formula	symmetry	system	functional	remark	volume [A^3/atom]	measured
CsCl-type RhAl	-	-	vdW-DF-cx	-	13	-
RbIO3	R3m	-	DFT (PBEsol)	-	18	RbIO3 (Pm-3m): volume = 18.47 Å³/atom (diffraction)
AgZn3InS5	P1	-	r2SCAN meta-GGA	-	21	-
TiAl5	C2/m	-	MACE-MPA-0 (machine-learned potential)	-	16	-
PtAg3	Pm-3m	-	BLYP	-	18	-
In4N3As	Pmm2	-	MS0	-	18	-
MgSO4	I-4	-	DFT (PBEsol)	-	17	MgSO4 (Pnma): volume = 11.35 Å³/atom (diffraction)
LiScSSe	P3m1	-	HSE06 hybrid DFT	-	21	-
CsSnI3	I4/mcm	-	SCAN+rVV10	-	46	CsSnI3 (Pnma): volume = 43.59 Å³/atom (300 K, diffraction)
In2Al3N5	R3m	at 10 GPa	DFT (PBEsol)	-	12	-
KLu2FeSe6	R-3	-	HISS	doubtful	30	-
MgScPt	P21/m	-	r2SCAN+SOC	-	19	-
VGe2	P6222	-	SevenNet-l3i5 (machine-learned potential)	-	15	-
WMoSi2C4	P3m1	-1% axial strain in the [0001] direction	HISS	-	11	-
NbAu2Ga	Cmmm	-	HSE03	-	17	-
Be5Pt	F-43m	(001) biaxial strain, ε = -2.4%	PET-OMat-S (machine-learned potential)	-	9	-